Simulation summary

## Al4P3As [Amm2, #38], ε_[010] = +2.4%, uniaxial
PBEsol results
remark: doubtful
one-third of the trace of the high-frequency dielectric tensor: 8.637
n_avg (long-wavelength limit, mean over directions): 2.939

## CsKTeCl6 [F-43m, #216]
PBEsol results
one-third of the trace of the high-frequency dielectric tensor: 3.168
n_avg (long-wavelength limit, mean over directions): 1.780
refractive index difference n_e − n_o: 0.000

## LiCl [Fm-3m, #225], in the LiBr lattice
PBEsol results
one-third of the trace of the high-frequency dielectric tensor: 2.819
n_avg (long-wavelength limit, mean over directions): 1.679
refractive index difference n_e − n_o: 0.000
experiment: unstrained LiCl (Fm-3m): electronic permittivity = 2.75 (optical), refractive index = 1.662 (at 589.3 nm, immersion method)

## Li4PbSe2I2 [P4/mmm, #123]
PBE results
remark: doubtful
one-third of the trace of the high-frequency dielectric tensor: 5.705
n_avg (long-wavelength limit, mean over directions): 2.389

## Mg4As2Te [P-6m2, #187]
PBEsol results
remark: doubtful
one-third of the trace of the high-frequency dielectric tensor: 8.252
n_avg (long-wavelength limit, mean over directions): 2.873

## Al2AsSb [P-4m2]
PBE results
remark: doubtful
one-third of the trace of the high-frequency dielectric tensor: 11.24
n_avg (long-wavelength limit, mean over directions): 3.353

## MgCdSTe [R3m, #160], biaxial ε_∥ = +1%, (11-20) plane
PBE results
remark: doubtful
one-third of the trace of the high-frequency dielectric tensor: 6.365
n_avg (long-wavelength limit, mean over directions): 2.523

## Al5InSb6 [P31m]
PBEsol results
remark: doubtful
one-third of the trace of the high-frequency dielectric tensor: 12.25
n_avg (long-wavelength limit, mean over directions): 3.501

## WSSe [Pm], -3.6% biaxial strain in the (001) plane, other dimensions held
PBE+D3(BJ) results
remark: doubtful
one-third of the trace of the high-frequency dielectric tensor: 12.89
n_avg (long-wavelength limit, mean over directions): 3.590

## SnSi4C5 [Imm2, #44], biaxial ε_∥ = +0.5%, (001) plane
PBEsol results
remark: doubtful
one-third of the trace of the high-frequency dielectric tensor: 7.758
n_avg (long-wavelength limit, mean over directions): 2.785

## ZrSi5C6 [P3m1, #156]
PBEsol results
remark: doubtful
one-third of the trace of the high-frequency dielectric tensor: 10.98
n_avg (long-wavelength limit, mean over directions): 3.313

## BaSrZr2O6 [Imm2]
PBEsol results
one-third of the trace of the high-frequency dielectric tensor: 4.812
n_avg (long-wavelength limit, mean over directions): 2.194